LiAlTe2 (I-42d)
functional: diffusion Monte Carlo on cohesion (with LDA's fixed nodes)
DMC cohesive energy: 3.41 eV/atom

calcium ferrite-type CaAl2O4
functional: hybrid DFT (HSE06)
K_HSE06: 204 GPa
shear modulus calculated with the HSE06 hybrid functional: 135 GPa
elastic modulus E at the HSE06 level: 332.6 GPa

zirconium molybdenum oxide ZrMoO4 (I4_1/amd)
functional: r²SCAN+U
magnetic moment: 0.33 μ_B/atom

V2Se (P4/nmm)
functional: r²SCAN+rVV10
V/N: 15.9 A^3/atom

Al2Mg2Te2S3 (P-3m1)
functional: r²SCAN+rVV10
magnetic moment: 0.00 μ_B/atom

Sc2Se2S (C2/m)
functional: hybrid DFT (HSE06)
calculated minimum direct band gap: 2.33 eV

rock-salt BaO (Fm-3m)
functional: DFT (r2SCAN)
ΔHf: -2.77 eV/atom
measured: formation enthalpy = -548.1 kJ/mol (cubic, 298 K)

β-gallium oxyhydroxide (Pmn2_1)
functional: G0W0 with spin-orbit coupling
calculated band gap: 5.96 eV
measured: GaO(OH) (Pnma): band gap = 5.27 eV (film)